Calculated properties

vdW-DF-cx predicts that Rh4CuNiAl6 (No. 12) (remark: doubtful: it includes the strain energy of another functional's geometry) has a formation enthalpy of -0.8 eV atom⁻¹.
PET-OMat-S (machine-learned potential) gives CuTiN2 (Pnma) (remark: without LO-TO splitting) an ω_max(Γ) of 664 cm⁻¹.
rVV10 gives carbon ditelluride (No. 60) (ε_biax = +2.4% in the (001) plane) an average volume per atom of 35 A^3/atom.
SevenNet-l3i5 (machine-learned potential) gives Ru4IrNiAl6 (No. 99) a lowest ω_opt(Γ) (< 0 if imaginary) of 41.04 cm⁻¹.
DFT-PBEsol predicts that HfPdSi (Pnma) (-3% biaxial strain in the (001) plane) has a strain-induced change in total energy of 31.95 meV per atom and a mean in-plane stress σ_∥ (positive = tensile) of -11.14 GPa.
DFT (LDA) gives AgBiTe2 (R-3m) (started as R-3m) an average volume per atom of 27 A^3/atom. In experiments on AgBiTe2 (P-3m1), the volume is 29.89 Å³/atom (diffraction).
hybrid DFT (HSE06) predicts that carbon dioxide-V has a stiffness matrix element C33 of 341.5 GPa, a stiffness matrix element C44 of 183.7 GPa, a Hill-averaged Poisson ratio of 0.162, a polycrystalline longitudinal sound velocity of 10.39 km s⁻¹, a transverse elastic wave velocity in the polycrystal of 6.602 km s⁻¹ and a Debye temperature from elastic constants of 1102 K. When CO2 (Pa-3) is measured, the Poisson's ratio is 0.26 (80 K), the longitudinal speed of sound is 2.9 km/s (80 K, sound velocity measurement by Yamashita and Kato) and the transverse speed of sound is 1.65 km/s (80 K, sound velocity measurement by Yamashita and Kato). When CO2 (solid, Pa-3) is measured, the Debye temperature is 140 K (calorimetric, from low-temperature heat capacity).
MACE-MPA-0 (machine-learned potential) gives TaNbV2C3 (R3m) a lowest ω_opt(Γ) (< 0 if imaginary) of 73.16 cm⁻¹.